Calculated properties

Crystal, Symmetry, Case, Theory, Remark, Volume [Å³ per atom], observed
ZnIn2SnAs4, I-42m, -, DFT (r2SCAN), -, 26.9, -
monoclinic Cd2 Mg1 Pb1 Se6 Zn2, Cm, -, WC, doubtful: this method may have relaxed the cell to another structure than the given one, 25.6, -
hexagonal Ge3 Si1, P-6m2, -, DFT-PBEsol, -, 22.0, -
LiLuSi2O6, R-3, -, WC, -, 10.5, -
TiNbPd2, P4/mmm, -, MACE-MPA-0 (machine-learned potential), -, 16.0, -
orthorhombic C2 Fe2 La1, Fmmm, -, HSEsol, -, 11.9, -
InGaV2O8, C2/m, -, PET-OMAD-S (machine-learned potential), -, 12.5, -
monoclinic Ag1 Ge1 S2 Se1, C2/m, +1.5% biaxial strain in the (001) plane, r2SCAN+D3(BJ), -, 23.3, -
C40 CrSi2, P6_222, -3.6% uniaxial strain along [0001], DFT (r2SCAN), -, 11.4, unstrained CrSi2 (P6422): volume = 12.02 Å³/atom (diffraction)
B2 RhAl, Pm-3m, -2% biaxial strain in the (111) plane, DFT-PBEsol, -, 12.8, -
tetragonal Cd1 Mg1 S1 Se1, P4/mmm, -, PET-MAD-S 1.6 (machine-learned potential), -, 20.6, -
ferroelectric LiTaO3, -, at 5 GPa, PET-OMat-S (machine-learned potential), -, 10.4, LiTaO3 (R3c) at ambient pressure: volume = 10.56 Å³/atom (diffraction)
K2C4N4IBr, C2/m, -, SCAN+rVV10, -, 22.7, -
tetragonal Ag3 Ti1, I4/mmm, -, BEEF-vdW, -, 18.0, -
trigonal Al1 As1 Ga1 Sb1, P3m1, -1.2% biaxial strain in the (0001) plane, DFT (r2SCAN), -, 25.3, -
monoclinic As2 P1 Sc6 Se3, C2/m, +1.2% uniaxial strain along [100], r2SCAN+D3(BJ), -, 19.8, -
cubic Au1 N1 Nb3, Pm-3m, -, DFT (LDA), -, 14.6, -
TiTaMo2, Pmmm, -, DFT-PBEsol, -, 15.9, -
Al2Se2Te, I41md, at 8 GPa, DFT (r2SCAN), -, 23.7, -
tetragonal Ni5 P1 Si1, P4/mmm, -, r2SCAN+rVV10, -, 10.8, -
tetragonal Si1 Zn2 Zr1, P4/mmm, -, PET-OMat-S (machine-learned potential), -, 16.1, -
orthorhombic Be1 Mg4 Se3 Te2, Imm2, -, DFT-PBEsol, -, 26.7, -
monoclinic Ge2 Mg2 N3 P1, C2, -, PET-OMAD-S (machine-learned potential), -, 13.8, -
tetragonal Ga3 In1 P2 Sb2, P-4m2, -, DFT-PBEsol, -, 25.5, -